Computed values

Calculations on monoclinic Al₅Cu₃Ag₂ (space group #8) (ε_biax = -2.4% in the (100) plane, all other strains zero) with r2SCAN meta-GGA yield a N(E) within ~0.2 eV of EF of 0.213 states/eV per atom and an average in-plane stress (σxx + σyy)/2 (tensile > 0) of -7.244 GPa.
Calculations on tetragonal BiIn (space group #129) ((100) in-plane biaxial strain of -3.6%) with MS0 yield a N(E) within ~0.2 eV of EF of 0.274 states/eV per atom and an average in-plane stress (σxx + σyy)/2 (tensile > 0) of -2.060 GPa.
Calculations on orthorhombic CuCoAgTi (space group #47) (keeping the TiRhCoCu lattice) with DFT (PBEsol) yield a N(E) within ~0.2 eV of EF of 1.073 states/eV per atom, an average electron speed at the Fermi level of 2.018 10⁵ m/s and a maximum local spin moment of 0.000 μ_B.
Calculations on monoclinic Ga₂Ti₄S (space group #12) (keeping the Zr₄Ga₂S lattice) with DFT (PBEsol) yield a N(E) within ~0.2 eV of EF of 1.003 states/eV per atom.
With rev-vdW-DF2, we obtain for trigonal SnNbS₂Se₂ (space group #164) ((0001) in-plane biaxial strain of -0.5%) a N(E) within ~0.2 eV of EF of 0.372 states/eV per atom, an energy difference ΔE with respect to the unstrained lattice of 0.615 meV atom⁻¹ and an average in-plane stress (σxx + σyy)/2 (tensile > 0) of -0.779 GPa.
With mBEEF, we obtain for orthorhombic PtIr₅ (space group #65) a N(E) within ~0.2 eV of EF of 1.001 states/eV per atom.
With r2SCAN meta-GGA, we obtain for cubic Ni₈N (space group #225) (ferromagnetic configuration) a N(E) within ~0.2 eV of EF of 1.156 states/eV per atom, a spin polarization P close to the Fermi level of -50.44 % and a maximum local spin moment of 0.795 μ_B.
Calculations on hexagonal GaZr₆P₂ (space group #189) (ε_biax = +3% in the (0001) plane, all other strains zero) with HSE06 hybrid DFT yield a N(E) within ~0.2 eV of EF of 0.234 states/eV per atom, an energy difference ΔE with respect to the unstrained lattice of 34.29 meV atom⁻¹ and an average in-plane stress (σxx + σyy)/2 (tensile > 0) of 8.940 GPa.
With r2SCAN meta-GGA, we obtain for CrPt5 (space group P4/mmm) a N(E) within ~0.2 eV of EF of 1.175 states/eV per atom, a spin polarization P close to the Fermi level of 36.70 %, a G_Hill of 81.68 GPa, a Young's modulus E in the Hill approximation of 220.3 GPa, a second-order elastic constant C11 of 391.4 GPa and a second-order elastic constant C12 of 142.5 GPa.
Calculations on monoclinic ordered ScSi₀.₂₅Ge₀.₇₅ (space group #8) with BEEF-vdW yield a N(E) within ~0.2 eV of EF of 0.521 states/eV per atom.
Calculations on tetragonal PbCoLa (space group #129) with DFT-LDA yield a N(E) within ~0.2 eV of EF of 0.964 states/eV per atom, a spin polarization P close to the Fermi level of -4.52 %, a second-order elastic constant C11 of 112.1 GPa, a second-order elastic constant C12 of 61.82 GPa, a second-order elastic constant C13 of 42.67 GPa and a second-order elastic constant C33 of 114.0 GPa.
Calculations on tetragonal Fe₂BaSe₄ (space group #87) with DFT-LDA (remark: not the ground state) yield a N(E) within ~0.2 eV of EF of 0.800 states/eV per atom and a maximum local spin moment of 0.000 μ_B. Experimentally, it has an ordered moment of 2.09 μB (for Fe, 2 K, neutron powder diffraction).